Q: What does PET-OMat-S (machine-learned potential) give for Ba2ScTaO6 (space group P4/mmm) (-1.2% biaxial strain in the (001) plane)?
A: The energy relative to the unstrained cell is 4.295 meV/atom and the mean in-plane stress, positive in tension is -4.075 GPa.

Q: What does r²SCAN give for Ag3 Bi2 Sb1 Se6 (space group P-3m1)?
A: The lattice constant a is 4.147 Å, the lattice constant c is 19.70 Å, the density is 7.567 g/cm³, the mean distance to the nearest neighbour is 2.884 Å, the shortest distance from Sb to its first shell of neighbours is 2.907 Å and the longest distance from Sb to its first shell of neighbours is 2.907 Å.

Q: What does SCAN give for C1 Ge1 Pb2 (space group P6_3mc) (+3.6% [1-100] uniaxial strain)?
A: The density of states within about 0.2 eV of the Fermi level is 0.369 states/eV per atom.

Task: estimate the LAK result for Co1 Fe1 (space group Cmmm).
Answer: density of states within about 0.2 eV of the Fermi level 0.436 states/eV per atom, mean Fermi velocity 6.040 10⁵ m/s, spin polarisation near the Fermi level -49.54 % and largest spin moment on one atom 2.857 μB
Experimentally, Fe0.5Co0.5 (alloy) has an ordered moment of 2.9 μB (for Fe, neutron diffraction).

Q: What does PBE give for wurtzite CdS (space group P63mc) (at 3 GPa) (remark: doubtful)?
A: The mean electronic relative permittivity is 6.014 and the long-wavelength refractive index (mean over directions) is 2.452.
As measured, CdS (P63mc) at ambient pressure has a refractive index of 2.6 (at 530 nm). As measured, CdS (wurtzite, P63mc) at ambient pressure has an electronic permittivity of 5.2 (averaged).

Q: What does non-SCC DFTB (tight binding) give for wurtzite boron nitride (remark: without LO-TO splitting)?
A: The highest zone-center phonon frequency is 962 cm-1.
Experiment gives BN (hexagonal, AA' stacking, P63/mmc) a highest zone-centre phonon of 1366 cm⁻¹ (Raman spectroscopy).

Q: What does PET-OMat-S (machine-learned potential) give for MgHgSeTe (space group R3m)?
A: The volume is 32 Å³/atom.

Task: estimate the r²SCAN result for Bi2CoAlO6 (space group R3).
Answer: computed band gap 1.5 eV

Q: What does PBEsol give for Ag2 Cu1 Sn1 (space group Fm-3m)?
A: The computed band gap is 0.0 eV.

Task: estimate the LDA result for hafnium silicate (space group I4_1md) (at the lattice parameters of GeSiO4) (remark: without LO-TO splitting).
Answer: highest zone-center phonon frequency 1132 cm-1
In the lab, unstrained HfSiO4 (I41/amd) shows a highest zone-centre phonon of 1022 cm⁻¹ (powder, Raman spectroscopy).

Task: estimate the r²SCAN result for LaTaN2O (space group Fmmm) (+1% uniaxial strain along [010]) (remark: doubtful).
Answer: mean electron effective mass 0.38 m_e

Task: estimate the r²SCAN result for ordered W0.125Mo0.875N (space group P3m1).
Answer: lattice constant a 5.738 Å, lattice constant c 5.642 Å, density 9.987 g/cm³, mean distance to the nearest neighbour 2.140 Å, shortest distance from N to its first shell of neighbours 2.113 Å and longest distance from N to its first shell of neighbours 2.219 Å

Task: estimate the PBEsol result for Al2 La1 O6 Y1 (space group R32) ((10-10) in-plane biaxial strain of -3%, no out-of-plane cell relaxation) (remark: doubtful: the cells may differ in a second way, such as a distortion that only some of them made, so their differences needn't come from the stated change).
Answer: mean electron effective mass 0.88 m_e

Q: What does r²SCAN give for Al3PAs2 (space group Imm2)?
A: The hole mass (harmonic mean over directions) is 0.294 m_e.

Q: What does PBE+D3 give for C1 Li1 (space group Immm) ((001) plane strained biaxially by +4.5%)?
A: The energy relative to the unstrained cell is 16.45 meV/atom and the mean in-plane stress, positive in tension is 5.037 GPa.

Q: What does HSE06@PBE give for a 2D form of ordered Ge0.25Sn0.75O?
A: The electron affinity is 2.7 eV.